Computed values

Compound; Symmetry; System; Functional; Volume [Å³/atom]; observed
ZnCdTe2; P-4m2; -; DFT-PBEsol; 30.7; -
WIn6O12; R-3; +1% uniaxial strain along [1-100]; DFT-PBEsol; 12.3; unstrained WIn6O12 (R-3): volume = 12.19 Å³/atom (diffraction)
CaPd5; P6/mmm; -; r2SCAN+rVV10; 17.6; volume = 16.15 Å³/atom (diffraction)
SnHgLa2O6; R-3; -; SevenNet-l3i5 (machine-learned potential); 15.7; -
rock-salt ZrC; -; -; r2SCAN+rVV10; 13.0; volume = 12.98 Å³/atom (298 K, diffraction)
PdPtFeMn; Pmmm; at 2.5 GPa; DFT-PBEsol; 13.3; -
Au7InO4; C2/m; -; DFT-r2SCAN; 18.6; -
NaBa3N; P63/mmc; -; DFT-PBEsol; 40.9; -
Ni6Pt3Fe2Mn; Pmm2; +3.6% biaxial strain in the (100) plane; DFT-PBEsol; 12.3; -
α-SnO; -; -; PBE+D3(BJ); 17.5; volume = 17.46 Å³/atom (diffraction)
HfGe2SiO8; Pm; -; DFT-PBEsol; 9.7; -
Si9Ge3N16; P1; -; DFT-PBE; 11.2; -
SnSi7; P-43m; -; optB88-vdW; 22.1; -
D019 Cd3Mg; -; -; PBE+D3(BJ); 20.4; volume = 21.22 Å³/atom (diffraction)
B1 CdTe; -; -; optB88-vdW; 28.7; CdTe (F-43m): volume = 34.01 Å³/atom (diffraction)
PbHgSe2; R-3m; at 1 GPa; MACE-MPA-0 (machine-learned potential); 26.4; -